Calculated properties

formula  space group  case  method  result  observed
Na2Nb4O11  P1, #1  -  a learned potential, on a structure that the potential relaxed and DFT didn't  mean atomic volume of the structure optimised with a machine-learned potential and not with DFT 12.05 Å3/atom; MLIP formation energy (MLIP-relaxed structure, no DFT relaxation) -2.768 eV/atom; energy relative to competing phases from a machine-learning potential, on a geometry optimized with the potential but not with DFT 22 meV per atom  Na2Nb4O11 (C2/c): volume 12.01 Å³/atom (diffraction)
K4ZnAs2  R-3m, #166  -  r2SCAN+rVV10  mass density 2.47 g/cm^3; E_compound − E_competing phases -50 meV per atom; cohesive energy 2.21 eV/atom  -
Ba2BeP2  Pmmn, #59  -  r2SCAN+rVV10  cell volume per atom 26.9 Å3/atom  -
RbLi2YF6  Pmma, #51  -  r2SCAN  calculated Eg (direct) 6.82 eV  -
K2PtAs2  Cmcm, #63  -  HSEsol  cell volume per atom 27.5 Å3/atom  -
ZrTaS3  P6_322, #182  -  HSE06  calculated band gap 0.15 eV  -
CsSn2Cl5  I4/mcm, #140  -  HSE06  calculated Eg (direct) 3.93 eV  -
Tl2TeCl6  Fm-3m, #225  -  HSE06  calculated Eg (direct) 3.36 eV  -
NaCoVSiO6  C2, #5  -  r2SCAN+U  heat of formation -2.38 eV/atom  -
Pt3Bi2Se2  I2_13, #199  -  r2SCAN  heat of formation -0.34 eV/atom  -
BaCu2O4  Fmmm, #69  -  r2SCAN  bulk modulus 68 GPa  -
PdAuF5  P-1, #2  -  HSE06  maximum magnetic moment on an individual atom 1.39 μ_B; saturation magnetic polarisation Js 0.00 T; energy change from FM to the most stable non-FM ordering -98 meV per magnetic atom  -
Cs2FeF5  P4/mmm, #123  -  r2SCAN+U  cell volume per atom 21.9 Å3/atom  -
beta-sodium bisulfate  -  -  r2SCAN+rVV10  mass density 2.41 g/cm^3; E_compound − E_competing phases -6 meV per atom; cohesive energy 4.21 eV/atom  NaHSO4 (P-1): density 2435 kg/m³ (286 K), cohesive energy 651.4 kcal/mol (standard atomization enthalpy)
Sr2FeO3F  P4/nmm, #129  -  PBE  heat of formation -2.55 eV/atom  -
Na4TlI3Br2  C2/m, #12  -  HSE06  calculated band gap 3.68 eV  -
GdPdHg  P-62m, #189  -  PBE  heat of formation -0.71 eV/atom  -
manganese(III) arsenate (MnAsO4)  C2/c, #15  -  r2SCAN+U  mass density 4.54 g/cm^3; E_compound − E_competing phases 4 meV per atom  -
SrCaHf2O6  Pmc21  -  r2SCAN  total magnetic moment per atom 0.00 μB per atom  -
L10-ordered MnIr  -  -  r2SCAN  maximum magnetic moment on an individual atom 3.42 μ_B; saturation magnetic polarisation Js 0.00 T; magnitude of the spin polarisation P at the Fermi energy 0.0 %; energy change from FM to the most stable non-FM ordering -184 meV per magnetic atom  -
manganese aluminate spinel  Fd-3m, #227  start: HSE06  spin-polarised G0W0 from HSE06  separation between the conduction band edge and the lowest unoccupied d level in G₀W₀ starting from HSE06 1.71 eV  -
Pt2SnS6  P-31m, #162  -  r2SCAN+rVV10  calculated Eg (direct) 1.55 eV  -
EuGaAl  P63/mmc  -  r2SCAN  total magnetic moment per atom 2.37 μB per atom  -
AlCrO3  R-3, #148  -  r2SCAN+rVV10  cell volume per atom 9.0 Å3/atom  -
ThMn4Sn2  P42/mnm  -  r2SCAN  cell volume per atom 20.5 Å3/atom  -
Cs2LiBS3  Pc, #7  -  PBE  total magnetic moment per atom 0.00 μB per atom  -
Rb5NaSe3  Amm2  gap: G0W0, wavelength: 589, thickness: 500  r2SCAN+rVV10 with independent particles and G0W0's gap, at long wavelengths  static refractive index in the independent-particle approximation 1.84; Δn(ω→0) in the IPA 0.016  -
NbNiB2  Pnma  -  r2SCAN  total magnetic moment per atom 0.00 μB per atom  -
Pa3Au  Cccm, #66  -  r2SCAN  cell volume per atom 23.7 Å3/atom  -
Be3N2  Ia-3  -  diffusion Monte Carlo on cohesion (with LDA's fixed nodes, against r2SCAN+rVV10)  cohesive energy correction ΔE_coh from diffusion quantum Monte Carlo -0.35 eV/atom  -
yttrium oxide (Y2O3)  R-3c, #167  -  r2SCAN  heat of formation -3.82 eV/atom  Y2O3 (Ia-3): formation enthalpy -1906 kJ/mol (298 K)
Cr2TeO5  P21/m  -  r2SCAN+U  mass density 5.18 g/cm^3; E_compound − E_competing phases 115 meV per atom  -